First-principles data

Task: estimate the DFT (PBEsol) result for In₂AlNAs₂ [#164].
Answer: density of states within about 0.2 eV of the Fermi level 0.351 states/eV per atom, shear modulus (Hill average) 34.07 GPa, Young's modulus (Hill average) 91.25 GPa, elastic constant C11 136.1 GPa, elastic constant C12 85.22 GPa and elastic constant C13 65.96 GPa

Q: What does PET-OMat-S (machine-learned potential) give for Ru₃Si [#225]?
A: The volume is 13.7 Å³/atom.

Task: estimate the rMS-RPBEl result for Ir₄Mn [#12] (at 8 GPa).
Answer: net magnetic moment 0.00 μB/atom

Task: estimate the DFT (PBEsol) result for Mn₃Co₄Al [#65].
Answer: lattice constant a 5.605 Å, lattice constant b 11.20 Å, lattice constant c 2.830 Å, density 7.991 g/cm³, mean distance to the nearest neighbour 2.426 Å and shortest distance from Mn to its first shell of neighbours 2.418 Å

Task: estimate the HSE06 hybrid DFT result for Ta₃ZnN [#63] (at 6 GPa).
Answer: computed band gap 0.00 eV

Q: What does HSE06 hybrid DFT give for GdAgOS [#129]?
A: The net magnetic moment is 1.75 μB/atom.

Experiment gives unstrained Mn3Sn (hexagonal kagome, antiferromagnetic, P63/mmc) a bulk modulus of 64.5 GPa (single crystal, 300 K, resonant ultrasound spectroscopy).
Task: estimate the PET-OMat-S (machine-learned potential) result for Mn₃Sn [#223] (lattice parameters set to V₃Sn values).
Answer: bulk modulus 59 GPa

Q: What does SevenNet-l3i5 (machine-learned potential) give for Zr6NiGe2 [P-62m] (remark: without LO-TO splitting)?
A: The highest zone-center phonon frequency is 220 cm-1.

Task: estimate the PET-OMat-S (machine-learned potential) result for HfSi3C4 [Amm2] (Imm2 order with 42% unlike pairs).
Answer: energy relative to the Amm2 order -0.793 meV/atom

Task: estimate the RPA@r2SCAN result for strontium hexafluorosilicate [#148].
Answer: formation energy -3.72 eV/atom

Q: What does MACE-MPA-0+D3(BJ) (machine-learned potential) give for molybdenum diselenide [#187] (at 2 GPa)?
A: The volume is 20.0 Å³/atom.

Q: What does DFT (PBEsol) give for Sc₃Ga₂Al₃P₈ [#35] (-0.8% isotropic strain within the (001) plane)?
A: The volume is 22.0 Å³/atom.

Q: What does PBEsol+U+SOC give for CuAl3P2S2 [P-4m2]?
A: The bulk modulus is 85 GPa.

Task: estimate the HSEsol result for Na₂CuBr₄ [#65].
Answer: net magnetic moment 0.14 μB/atom

Task: estimate the r2SCAN meta-GGA result for TaNb₁₁ [#71].
Answer: density of states within about 0.4 eV of the Fermi level 1.387 states/eV per atom

Q: What does rVV10 give for Ag₅GaAs [#123]?
A: The formation energy is 0.10 eV/atom.